First-principles data

formula	space group	system	expt.	functional	remark	result
AlB6N4As3	Cm	-	-	PBEsol	-	crystallographic density D_x 4.715 g/cm^3; mean distance to the closest neighbouring atom 1.741 Å; unit cell dimension a 9.176 Å; lattice parameter b 2.647 Å; lattice constant c 10.88 Å; interaxial angle β in the conventional cell 96.87 °
ordered HfS₁.₅Te₀.₅	P3m1, No. 156	-	-	PBE+D3(BJ)	-	formation energy per atom -1.46 eV atom⁻¹
BaSrHf2O6	P4/mmm	+2% biaxial strain in the (100) plane	-	GLLB-SC	doubtful	hole effective mass m_h* harmonically averaged over directions 1.558 m_e
ordered ZnSn₀.₅Ge₀.₅O₃	R3, No. 146	-	-	PBE	-	formation energy per atom -1.52 eV atom⁻¹
ZrSi₅Ge₆	Cm, No. 8	-	-	SevenNet-l3i5 (machine-learned potential)	without LO-TO splitting	highest optical phonon frequency at Γ 396 cm^-1
berlinite aluminum orthophosphate	-	+2.4% shear, axes [11̄00] and [112̄0]	-	PBE	-	mean distance to the closest neighbouring atom 1.574 Å; d_min(P–first shell) 1.538 Å; d_max from P to its first coordination shell 1.540 Å
B2 AuMg	Pm3̄m, No. 221	-	volume = 17.31 Å³/atom (diffraction)	LDA	-	V/N 16.9 Å3/atom
LaAu3GaAl	P2/m	-	-	PET-OMat-S (machine-learned potential)	-	formation energy per atom -0.63 eV atom⁻¹